Simulation summary

Crystal  Symmetry  System  Functional  Remark  Volume per atom [Å³/atom]  experiment
LaLiCs2Cl6  No. 123  -  PET-MAD-S 1.6 (machine-learned potential)  -  31.5  -
Sn4FeMn  No. 97  -  PBE  -  19.6  -
In2AsSb  No. 156  -  PBEsol  -  31.4  -
Ru2PbSrO6  No. 121  biaxially strained by -2% in the (110) plane  PBEsol  -  11.8  -
TaFeBa2O6  No. 123  under uniaxial strain of -2.4% in the [100] direction  PBE  not the ground state  13.8  -
Zn2SSe  No. 8  -  PBEsol  -  20.8  -
HfTiVTe6  P3m1  -  PBE+D3(BJ)  -  25.6  -
SiO2  No. 5  -  non-SCC DFTB (tight binding)  -  16.2  SiO2 (P3221): volume 12.58 Å³/atom (298 K, diffraction)
PtMoSe4  No. 187  -  rVV10  -  22.1  -
Fe2Mn2N  No. 65  -  PBE  -  10.7  -
InGa4P5  I-4m2  -  PET-OMat-S (machine-learned potential)  -  21.9  -
Co2IrPd2Si5  P4mm  at 3 GPa  PBEsol  -  12.1  -
PbSi7C8  R3m  +0.5% biaxial strain in the (0001) plane  PET-OMat-S (machine-learned potential)  -  11.5  -
HfTiMo2  P2/m  at 6 GPa  BLYP  -  17.2  -
MgZn7O8  Cm  +3% uniaxial strain along [100]  PET-OMat-S+D3(BJ) (machine-learned potential)  -  12.2  -
MoHfO5  No. 6  under uniaxial strain of -4.5% in the [100] direction  PBE  -  13.7  -